Relaxed structures from a DFT study of In2O3 (Ia-3) with Ce on 3.12% of the In sites (9.5×10²⁰ cm⁻³); periodic array of neutral dopants, site beside 6 O, at the undoped r2SCAN lattice

They can include metastable forms, forms that only their symmetry keeps from distorting, and reference structures, such as a clean host or a free molecule. Many lattices were held, and may come from another functional.

A doped cell (1 Ce, 31 In and 48 O atoms, net moment 0.5 μB), relaxed in r2SCAN on the undoped crystal's lattice:
80
Lattice="10.1568 0 0 0 10.1568 0 0 0 10.1568" pbc="T T T"
Ce 0 0 0
In 5.078 0 0
In 0 5.078 0
In 5.078 5.078 0
In 7.594 7.255 0.01
In 2.587 7.91 0.028
O 3.63 1.33 0.971
O 6.486 3.751 0.973
O 1.419 6.402 0.979
O 8.651 8.784 1.055
O 0.971 3.63 1.33
O 6.039 6.495 1.347
O 4.127 8.731 1.345
O 6.402 0.979 1.419
O 9.101 1.506 1.372
O 3.739 4.108 1.423
O 8.811 6.03 1.426
O 1.372 9.101 1.506
In 5.066 2.539 2.199
In 10.129 7.569 2.246
In 2.199 5.066 2.539
In 7.267 5.075 2.547
In 7.91 0.028 2.587
In 2.902 10.146 2.563
In 10.146 2.563 2.902
In 5.082 7.61 2.89
O 1.33 0.971 3.63
O 4.108 1.423 3.739
O 6.042 3.652 3.737
O 8.809 4.118 3.662
O 3.737 6.042 3.652
O 6.406 9.184 3.671
O 0.973 6.486 3.751
O 9.178 8.738 3.755
O 8.731 1.345 4.127
O 1.423 3.739 4.108
O 6.505 6.42 4.114
O 3.662 8.809 4.118
In 0 0 5.078
In 5.078 0 5.078
In 2.539 2.199 5.066
In 7.61 2.89 5.082
In 0 5.078 5.078
In 5.078 5.078 5.078
In 2.547 7.267 5.075
In 7.617 7.958 5.091
O 6.495 1.347 6.039
O 3.652 3.737 6.042
O 8.734 6.418 6.049
O 1.426 8.811 6.03
O 0.979 1.419 6.402
O 9.184 3.671 6.406
O 4.114 6.505 6.42
O 6.049 8.734 6.418
O 3.751 0.973 6.486
O 6.42 4.114 6.505
O 1.347 6.039 6.495
O 8.827 9.186 6.527
In 5.075 2.547 7.267
In 0.01 7.594 7.255
In 7.255 0.01 7.594
In 2.89 5.082 7.61
In 7.958 5.091 7.617
In 2.246 10.129 7.569
In 0.028 2.587 7.91
In 5.091 7.617 7.958
O 8.784 1.055 8.651
O 1.345 4.127 8.731
O 6.418 6.049 8.734
O 3.755 9.178 8.738
O 6.03 1.426 8.811
O 4.118 3.662 8.809
O 9.186 6.527 8.827
O 1.055 8.651 8.784
O 1.506 1.372 9.101
O 8.738 3.755 9.178
O 3.671 6.406 9.184
O 6.527 8.827 9.186
In 7.569 2.246 10.129
In 2.563 2.902 10.146

A doped cell (1 Ce, 31 In and 48 O atoms, net moment 0.5 μB), relaxed in r2SCAN on the undoped crystal's lattice:
80
Lattice="10.1568 0 0 0 10.1568 0 0 0 10.1568" pbc="T T T"
In 0.008 0.004 0.002
In 5.083 0.009 0.004
In 7.621 2.181 0.021
In 2.539 2.884 -0.001
In 0.026 5.097 0.031
In 5.03 5.102 0.035
In 2.537 7.974 0.011
In 7.6 7.323 0.053
O 6.498 3.75 0.948
O 3.657 1.344 0.967
O 1.433 6.429 0.985
O 8.742 8.834 0.985
O 9.195 1.422 1.34
O 0.979 3.655 1.342
O 4.116 8.736 1.343
O 6.424 0.971 1.43
O 3.731 4.106 1.434
O 8.814 6.059 1.432
O 6.044 6.507 1.363
O 1.344 9.193 1.427
In 5.077 2.535 2.184
In 0.009 7.625 2.206
In 2.889 0 2.539
In 7.967 -0.001 2.539
In 2.195 5.078 2.54
In 7.274 5.078 2.539
In 0.008 2.531 2.873
In 5.077 7.621 2.894
O 8.813 4.097 3.647
O 3.732 6.05 3.645
O 6.423 9.184 3.648
O 1.344 0.964 3.65
O 4.116 1.42 3.735
O 6.044 3.649 3.716
O 0.979 6.501 3.737
O 9.195 8.734 3.738
O 8.741 1.322 4.093
O 1.432 3.727 4.094
O 6.497 6.406 4.131
O 3.657 8.812 4.111
In 7.6 2.833 5.026
In 0.025 5.06 5.049
In 5.03 5.054 5.044
In 2.537 2.182 5.067
In 2.54 7.273 5.079
In 7.622 7.974 5.059
In 5.082 10.147 5.073
In 0.007 10.152 5.075
O 6.501 1.326 6.044
O 3.616 3.727 6.049
O 8.789 6.45 5.99
O 1.438 8.816 6.045
O 0.985 1.406 6.418
O 9.208 3.565 6.361
O 4.106 6.492 6.418
O 6.054 8.722 6.422
O 3.739 0.95 6.493
O 6.341 4.055 6.454
O 1.326 6.04 6.505
O 8.821 9.186 6.501
In 5.033 2.505 7.276
In 0.028 7.646 7.273
In 2.203 -0.001 7.617
In 7.281 0 7.617
In 2.872 5.078 7.618
Ce 7.929 5.074 7.62
In 0.029 2.509 7.962
In 5.035 7.651 7.959
O 8.821 0.97 8.733
O 1.326 4.116 8.73
O 3.74 9.206 8.742
O 6.054 1.435 8.813
O 4.106 3.664 8.817
O 6.341 6.102 8.782
O 0.985 8.75 8.817
O 9.209 6.592 8.876
O 1.439 1.341 9.189
O 8.789 3.705 9.248
O 3.617 6.429 9.186
O 6.502 8.831 9.191
